formula; space group; system; method; calculated band gap [eV]; experiment
Ga5P2As3 (0 1 0) surface; Cm; film thickness 5.9 Å; HSE06@PBE; 0.83; bulk GaAs0.6P0.4 (alloy, F-43m): band gap 1.91 eV (300 K)
SiC3; R3m; (11-20) surface, 5.6 Å film; PBE+D3(BJ); 0.43; -
ZrTiO4; I-4m2; (100) surface, 5.8 Å film; r²SCAN+D3(BJ); 3.05; bulk ZrTiO4 (alloy, Pbcn): band gap 3.65 eV (diffuse reflectance at room temperature)
IrTe2; -; (100) film, about 10 Å thick, with Se for the outermost Te; DFT (r2SCAN); 0.00; -